Computed values

Calculations on Ac$_2$Ni$_2$Hg in Cmmm with DFT (r2SCAN) yield a magnetic moment per atom of 0.0 μB/atom.
With an estimate of Ce³⁺'s light (PBEsol ΔSCF and a learned potential's force constants), we obtain for CaY$_2$BeO$_5$ in Pna2$_1$ an estimated Ce³⁺ Stokes shift of 0.31 eV and a predicted full width at half maximum of each of the two Ce³⁺ emission sub-bands at 300 K of 234 meV.
Calculations on the (111) surface of TaNi6Ga in P4/mmm (no spin) with DFT (r2SCAN) yield a WF of 4.7 eV.
Calculations on LaRhC$_2$ in P4$_1$ with DFT (r2SCAN) yield a mean atomic volume of 15 Å³ per atom.
With DFT (r2SCAN), we obtain for a lambda-manganese dioxide(100) slab a γ$_{surf}$ of 1.2 J m-2.
Calculations on ThMoSn$_2$ in Pnma with r2SCAN+rVV10 yield a crystal density of 9.60 g/cm^3, a decomposition energy ΔE$_d$ (compound minus competing phases) of 314 meV/atom, a cohesive energy E$_c$ of 4.97 eV/atom and a density of states at the Fermi energy of 0.78 per eV per atom.
Calculations on V$_\text{Sn}^{0}$ in CaSn$_2$O$_4$ in Imma with DFT (r2SCAN) yield a change in total cell magnetization due to one vacancy of 0.00 μB.
Calculations on Cs$_2$Zn$_3$S$_4$ in Ibam with NEVPT2 yield a Co²⁺ ⁴A_2 → ⁴T_1(F) transition energy of 0.787 eV and a Co²⁺ ⁴A_2 → ⁴T_1(P) transition energy of 2.31 eV.
Calculations on a MgZn$_4$Se$_5$(10$\bar{1}$1) slab in P3m1 with DFT (r2SCAN) yield a γ$_{surf}$ of 0.5 J m-2.
With DFT (r2SCAN), we obtain for ZnIn$_2$SnAs$_4$ in I$\bar{4}$2m a formation energy of -0.3 eV/atom.
Calculations on a Mn$_3$Pd$_5$Sn$_2$(01$\bar{1}$8) slab in R$\bar{3}$m with DFT (r2SCAN) yield a WF of 4.1 eV.
Calculations on P on S's site in Tm2S3 in P21/m with the study of a defect (r2SCAN, against HSE06's band edges, with one trapped carrier's self-interaction removed) yield an E$_f$(defect) at E$_F$ = (E$_V$ + E$_C$)/2 for the most favorable chemical potentials of 1.11 eV.
With r2SCAN, quasi-harmonic to first order, we obtain for Ti$_4$SiN$_3$ in P6$_3$/mmc a r2SCAN-calculated average linear thermal expansivity at T = 300 K of 7.6 ppm/K, an average linear thermal expansion coefficient from 300 to 1000 K calculated with r2SCAN of 9.0 ppm/K, a Grüneisen γ (300 K, r²SCAN) of 1.73 and a (∂P/∂T)_V at 300 K (r2SCAN) of 5.11 MPa/K.
With hybrid DFT (HSE06), we obtain for CaTe$_2$O$_5$ in P2$_1$/c a theoretical bandgap of 4.8 eV.
With DFT (r2SCAN), we obtain for Rb$_2$FeO$_4$ (rubidium ferrate) in Pnma a rigidity modulus of 15 GPa and a Young's modulus (Y) of 38 GPa.
Calculations on Th2SiCl2 in P-3m1 with r2SCAN+D4 yield a rigidity modulus of 18 GPa and a Young's modulus (Y) of 45 GPa.
Calculations on ZnSnAsP in Cc with DFT (r2SCAN) yield a magnetic moment per atom of 0.0 μB/atom.
With r2SCAN (on a learned potential's structures, which DFT didn't relax again where its forces were small, with any size correction from that potential's own relaxations), we obtain for Ba$_3$FeTa$_2$O$_9$ in P$\bar{3}$m1 a diffusion barrier of oxygen vacancies along the easiest route of 0.93 eV.
With DD-r2SCANH with spin-orbit coupling, we obtain for CuGa$_2$AsSe$_2$ in I$\bar{4}$m2 a DD-r²SCANH direct–fundamental gap difference E$_g$,dir − E$_g$ of 0.00 eV.
With r2SCAN+rVV10, we obtain for MgZn3Te4 in Pmn21 a formation energy of -0.6 eV/atom.
Calculations on BiAs (bismuth arsenide) in R3m with HSE06 with spin-orbit coupling yield a spin–orbit lowering of the HSE06 gap E$_g$ of 0.00 eV.
With the study of doping limits (r2SCAN+rVV10, against HSE06's band edges), we obtain for Bi$_2$GeSe$_4$ in R3m an n-type pinning energy below the CBM of 0.363 eV and a p-type Fermi-level pinning energy above the valence-band maximum of 0.34 eV.
With DFT (r2SCAN), we obtain for Sr7Al16GeSi16O64 in P1 a mean atomic volume of 14 Å³ per atom.
Calculations on Sr$_2$ZnWO$_6$ (strontium zinc tungstate) in P2$_1$/c with an optimally tuned hybrid (PBE-based) yield a tuned short-range Hartree–Fock exchange fraction of 23.9 % and a position variance ⟨r²⟩ − ⟨r⟩² of the tuning Wannier function of 1.24 Å².
With DFT (r2SCAN), we obtain for Sc$_5$AsTe$_5$ in Cm a ⟨γ⟩_Wulff of 0.45 J m-2, a percentage of total facet area from the dominant form in the equilibrium morphology of 63 %, a flatness of the crystal's equilibrium form of 1.056, an elongation ratio of the Wulff shape of 1, a Wulff shape sphericity Ψ of 0.82 and a nanoparticle formation energy (size 5 nm) of -1.319 eV/atom.
With r2SCAN+U, we obtain for NaV$_4$O$_9$ in Pc a theoretical E$_g$^dir of 0.89 eV.
Calculations on a Ge$_4$Te$_3$Se(010) slab in P2/c with band alignment in G0W0 (on r2SCAN's bands) (remark: the crystal distorts in a learned potential) yield a lesser of the water reduction and oxidation margins at pH 7 from G_0W_0 band edges of the most stable face of -0.41 eV.
Calculations on AsSe2S in P1 with DFT (r2SCAN) yield a mean atomic volume of 31 Å³ per atom.
Calculations on KPt$_2$In$_2$ in I4/mmm with r2SCAN+rVV10 yield a mean atomic volume of 23 Å³ per atom.
Calculations on the (10-1) Sb3Se6Sm surface in P21/m, No. 11 with r2SCAN+rVV10 yield a γ$_{surf}$ of 0.3 J m-2.
With DFT (r2SCAN), we obtain for B2 TmIr a crystal density of 15.87 g/cm^3, a decomposition energy ΔE$_d$ (compound minus competing phases) of -42 meV/atom and a density of states at the Fermi energy of 0.25 per eV per atom.
Calculations on the (100) surface plane of In$_2$O$_2$(TeO$_3$) in P2$_1$/c with DFT (r2SCAN) yield a γ$_{surf}$ of 0.6 J m-2.